When rhombohedral BiLi2NbO6 (space group R3) (-1% biaxial strain in the (0001) plane) is calculated with GGA-PBEsol, the cell length a is 5.292 angstrom, the c-axis length is 14.35 angstrom, the density is 5.895 g/cm^3, the ⟨dNN⟩ is 2.007 angstrom, the smallest first-neighbour distance of bismuth is 2.062 angstrom and the longest Bi–neighbour distance in the first coordination sphere is 2.198 angstrom.
When 1T-NiTe2 (space group P-3m1) (-2% biaxial strain in the (0001) plane) is calculated with PBE+D3(BJ), the cell length a is 3.763 angstrom, the c-axis length is 5.228 angstrom, the density is 8.131 g/cm^3, the ⟨dNN⟩ is 2.556 angstrom, the smallest first-neighbour distance of tellurium is 2.556 angstrom and the longest Te–neighbour distance in the first coordination sphere is 2.556 angstrom. When unstrained NiTe2 (melonite, P-3m1) is measured, the density is 7.575 g/cm³ (X-ray density). When unstrained NiTe2 (melonite, cadmium iodide type, P-3m1) is measured, a = 3.869, c = 5.308 Å.
We ran GGA-PBEsol on monoclinic AlAs2Ga2P (space group Pm) (+2% biaxial strain in the (001) plane) and found that its cell length a is 6.987 angstrom, its cell length b is 4.039 angstrom, its c-axis length is 9.598 angstrom, its density is 4.258 g/cm^3, its ⟨dNN⟩ is 2.421 angstrom and its smallest first-neighbour distance of aluminum is 2.435 angstrom.
When glaserite-type Cr2K3NaO8 (+2% uniaxial strain along [0001]) is calculated with GGA-PBEsol, the cell length a is 5.801 angstrom, the c-axis length is 7.634 angstrom, the density is 2.779 g/cm^3, the ⟨dNN⟩ is 1.925 angstrom, the smallest first-neighbour distance of potassium is 2.616 angstrom and the longest K–neighbour distance in the first coordination sphere is 2.919 angstrom. In the lab, unstrained Cr2K3NaO8 (hexagonal, P-3m1) shows a density of 2.767 g/cm³. In the lab, unstrained Cr2K3NaO8 (P-3m1) shows a = 5.858, c = 7.523 Å (diffraction).
We ran GGA-PBEsol on orthorhombic Ba2O6SnTi (space group Amm2) (+0.8% uniaxial strain along [001]) and found that its cell length a is 8.041 angstrom, its cell length b is 5.788 angstrom, its c-axis length is 5.862 angstrom, its density is 6.540 g/cm^3, its ⟨dNN⟩ is 2.125 angstrom and its smallest first-neighbour distance of oxygen is 1.850 angstrom.
We ran PBE+U on rhombohedral AlB6Mn3O15 (space group R3) and found that its cell length a is 12.47 angstrom and its c-axis length is 6.484 angstrom.
When monoclinic PtS4V (space group P2/m) (at 1 GPa) is calculated with PBE+D3(BJ), the cell length a is 5.047 angstrom, the cell length b is 3.394 angstrom, the c-axis length is 5.962 angstrom, the density is 6.086 g/cm^3, the ⟨dNN⟩ is 2.367 angstrom and the smallest first-neighbour distance of platinum is 2.378 angstrom.
When rhombohedral Ga2In2PSb3 (space group R3m) is calculated with GGA-PBE, the cell length a is 4.449 angstrom, the c-axis length is 43.09 angstrom, the density is 5.162 g/cm^3, the ⟨dNN⟩ is 2.629 angstrom, the smallest first-neighbour distance of indium is 2.666 angstrom and the longest In–neighbour distance in the first coordination sphere is 2.885 angstrom.
When PbAs2S4 (space group Pnma) (-1.5% uniaxial strain along [001]) is calculated with GGA-PBE, the cell length a is 9.554 angstrom, the cell length b is 3.762 angstrom, the c-axis length is 18.30 angstrom, the density is 4.902 g/cm^3, the ⟨dNN⟩ is 2.424 angstrom and the smallest first-neighbour distance of arsenic is 2.277 angstrom. When PbAs2S4 (Pnma) is measured, a = 7.89, b = 4.19, c = 19.62 Å (diffraction, on the paper's own axes). When unstrained PbAs2S4 (sartorite, P21/c) is measured, the density is 5.1 g/cm³ (single crystal).
We ran GGA-PBEsol on tetragonal HfO6Sr2Ti (space group P4/m) (-1.5% uniaxial strain along [001]) and found that its cell length a is 5.620 angstrom, its c-axis length is 3.993 angstrom, its density is 6.552 g/cm^3, its ⟨dNN⟩ is 2.098 angstrom, its smallest first-neighbour distance of strontium is 2.612 angstrom and its longest Sr–neighbour distance in the first coordination sphere is 3.039 angstrom.
When Pt2GeSi (space group Pmn21) is calculated with GGA-PBE, the cell length a is 3.655 angstrom, the cell length b is 5.801 angstrom, the c-axis length is 6.082 angstrom, the density is 12.64 g/cm^3, the ⟨dNN⟩ is 2.480 angstrom and the smallest first-neighbour distance of germanium is 2.523 angstrom.
When trigonal Se (space group P3121) is calculated with PBE+D3(BJ), the cell length a is 4.061 angstrom, the c-axis length is 5.133 angstrom, the density is 5.366 g/cm^3 and the ⟨dNN⟩ is 2.444 angstrom. As measured, it has a = 4.368, c = 4.958 Å (trigonal chain structure, x-ray diffraction) and a density of 4808 kg/m³ (γ, hexagonal).
We ran GGA-PBE on orthorhombic MoTa (space group Cmmm) (+2.25% biaxial strain in the (100) plane) and found that its cell length a is 3.177 angstrom, its cell length b is 4.765 angstrom, its c-axis length is 4.581 angstrom, its density is 13.26 g/cm^3, its ⟨dNN⟩ is 2.788 angstrom and its smallest first-neighbour distance of molybdenum is 2.788 angstrom.
When trigonal Al4SSe3 (space group P3m1) (+2.4% biaxial strain in the (0001) plane) is calculated with r²SCAN+D3(BJ), the cell length a is 3.781 angstrom, the c-axis length is 16.08 angstrom, the density is 3.143 g/cm^3, the ⟨dNN⟩ is 2.433 angstrom, the smallest first-neighbour distance of aluminum is 2.373 angstrom and the longest Al–neighbour distance in the first coordination sphere is 2.569 angstrom.
We ran GGA-PBE on CoAg2Cu (space group P-6m2) and found that its cell length a is 2.758 angstrom, its c-axis length is 8.994 angstrom, its density is 9.476 g/cm^3, its ⟨dNN⟩ is 2.755 angstrom, its smallest first-neighbour distance of cobalt is 2.756 angstrom and its longest Co–neighbour distance in the first coordination sphere is 2.758 angstrom.
When monoclinic GeN8Si3Sn2 (space group Pm) (-2% biaxial strain in the (001) plane) is calculated with GGA-PBEsol, the cell length a is 7.827 angstrom, the cell length b is 3.031 angstrom, the c-axis length is 8.049 angstrom, the density is 4.932 g/cm^3, the ⟨dNN⟩ is 1.784 angstrom and the smallest first-neighbour distance of tin is 1.959 angstrom.
When orthorhombic Ba2Ge4Ir4Mn (space group Cmcm) is calculated with GGA-PBE, the cell length a is 11.30 angstrom, the cell length b is 7.050 angstrom and the c-axis length is 11.61 angstrom.
When rhombohedral AuCuSn2 (space group R-3) (-1% biaxial strain in the (0001) plane) is calculated with DFT-LDA, the cell length a is 7.191 angstrom, the c-axis length is 15.84 angstrom, the density is 10.49 g/cm^3, the ⟨dNN⟩ is 2.611 angstrom, the smallest first-neighbour distance of tin is 2.603 angstrom and the longest Sn–neighbour distance in the first coordination sphere is 2.871 angstrom.
We ran GGA-PBEsol on monoclinic Al2InN4Sc (space group P2/m) and found that its cell length a is 5.247 angstrom, its cell length b is 3.058 angstrom, its c-axis length is 5.324 angstrom, its density is 5.553 g/cm^3, its ⟨dNN⟩ is 2.108 angstrom and its β (conventional cell) is 109.2 degrees.
When orthorhombic CNTi2 (space group Pmm2) is calculated with r2SCAN meta-GGA, the cell length a is 2.681 angstrom, the cell length b is 2.974 angstrom, the c-axis length is 5.146 angstrom, the density is 4.928 g/cm^3, the ⟨dNN⟩ is 2.174 angstrom and the smallest first-neighbour distance of carbon is 2.169 angstrom.
When tetragonal Ba2BiNbO6 (space group P4/mmm) is calculated with GGA-PBEsol, the cell length a is 4.272 angstrom, the c-axis length is 8.528 angstrom, the density is 7.176 g/cm^3 and the ⟨dNN⟩ is 2.242 angstrom.
When rhombohedral Al6CoSi4Y2 (space group R-3m) is calculated with GGA-PBE, the cell length a is 4.095 angstrom and the c-axis length is 50.90 angstrom.
When GaAl6N7 (space group R3m) (+0.5% biaxial strain in the (0001) plane) is calculated with GGA-PBEsol, the cell length a is 3.123 angstrom, the c-axis length is 53.18 angstrom, the density is 3.655 g/cm^3, the ⟨dNN⟩ is 1.899 angstrom, the smallest first-neighbour distance of nitrogen is 1.887 angstrom and the longest N–neighbour distance in the first coordination sphere is 1.955 angstrom.
We ran GGA-PBEsol on hexagonal La2MoN2O2 (space group P-6m2) (at 6 GPa) and found that its cell length a is 3.440 angstrom, its c-axis length is 9.772 angstrom, its density is 7.194 g/cm^3, its ⟨dNN⟩ is 2.185 angstrom, its smallest first-neighbour distance of nitrogen is 1.986 angstrom and its longest N–neighbour distance in the first coordination sphere is 2.837 angstrom.
We ran GGA-PBEsol on orthorhombic Au3Co3Sn2 (space group Amm2) (remark: doubtful) and found that its cell length a is 4.081 angstrom and its c-axis length is 11.20 angstrom.
When orthorhombic Ag2BrCl (space group Amm2) is calculated with GGA-PBEsol, the cell length a is 3.829 angstrom, the cell length b is 3.751 angstrom, the c-axis length is 11.78 angstrom, the density is 6.497 g/cm^3 and the ⟨dNN⟩ is 2.742 angstrom.
We ran GGA-PBE on rhombohedral HfLi2O6W (space group R3) and found that its cell length a is 5.207 angstrom, its c-axis length is 13.94 angstrom, its density is 7.186 g/cm^3, its ⟨dNN⟩ is 1.966 angstrom, its smallest first-neighbour distance of lithium is 2.017 angstrom and its longest Li–neighbour distance in the first coordination sphere is 2.278 angstrom.
When rutile GeO2 is calculated with GGA-PBE, the cell length a is 4.486 angstrom, the c-axis length is 2.908 angstrom, the density is 5.937 g/cm^3, the ⟨dNN⟩ is 1.901 angstrom and the min. NN distance for Ge is 1.901 angstrom. Experiment gives it a = 4.39, c = 2.86 Å (rutile) and a density of 6.239 g/cm³ (α, tetragonal, 293 K).
We ran GGA-PBEsol on orthorhombic BaCoOS (space group Cmcm) (no spin) and found that its cell length a is 3.831 angstrom, its cell length b is 12.29 angstrom, its c-axis length is 6.019 angstrom, its density is 5.727 g/cm^3 and its ⟨dNN⟩ is 2.189 angstrom. Measurements on BaCoOS (Cmcm) find a = 3.988, b = 12.755, c = 6.107 Å (X-ray powder diffraction, on the paper's own axes).
When monoclinic MgO4Zn3 (space group Cc) (-1% biaxial strain in the (001) plane) is calculated with r2SCAN meta-GGA, the cell length a is 10.27 angstrom, the cell length b is 6.425 angstrom, the c-axis length is 5.694 angstrom, the density is 5.027 g/cm^3, the ⟨dNN⟩ is 1.963 angstrom and the smallest first-neighbour distance of oxygen is 1.954 angstrom.
When HfNbO4 (space group P-4m2) (at 1.5 GPa) is calculated with GGA-PBE, the cell length a is 3.571 angstrom, the c-axis length is 5.123 angstrom, the density is 8.524 g/cm^3, the ⟨dNN⟩ is 2.051 angstrom, the smallest first-neighbour distance of hafnium is 2.061 angstrom and the longest Hf–neighbour distance in the first coordination sphere is 2.061 angstrom.
We ran GGA-PBEsol on rocksalt BaTe and found that its cell length a is 6.949 angstrom, its density is 5.244 g/cm^3, its ⟨dNN⟩ is 3.474 angstrom, its smallest first-neighbour distance of tellurium is 3.474 angstrom and its longest Te–neighbour distance in the first coordination sphere is 3.474 angstrom. Measurements on it find a = 7 Å (cF8) and a density of 5.13 g/cm³ (298 K).